Simulation summary

| Crystal | Space group | Case | Functional | Result | lab value |
|---|---|---|---|---|---|
| K2Te2 | P-62m | - | r2SCAN+rVV10 | calculated Kane energy of the transition across the least direct gap 0.05 eV | - |
| rhombohedral hafnium(IV) sulfide | R-3m | - | r2SCAN, with polar phonons by Feynman's polaron | mass of the electrons' large polaron 0.743 mₑ | - |
| orthorhombic InAl2As3 | Imm2 | - | G₀W₀@r2SCAN | least direct gap by G0W0 from r2SCAN 2.14 eV; excess of the least direct gap over the band gap by G0W0 from r2SCAN 0.00 eV | - |
| tetragonal Cs2HgO2 | I4/mmm | - | r2SCAN+rVV10 | density 6.04 g/cm³; energy above competing phases -221 meV/atom; cohesive energy 2.80 eV/atom | - |
| hexagonal LaYSi4 | P6/mmm | - | r2SCAN | states at Fermi level 0.43 per eV per atom | - |
| tetragonal LiSc2Ir | P4/mmm | - | r2SCAN | net moment 0.00 μB per atom | - |
| tetragonal ordered KGa0.5Al0.5Te2 | I-42m | - | G0W0 with spin-orbit coupling | calculated band gap 2.29 eV | - |
| monoclinic Cs3BP2 | P2_1/c | NM calculation | r2SCAN+rVV10 | volume 37.7 Å³ per atom | Cs3BP2 (C2/c): volume = 36.78 Å³/atom (diffraction) |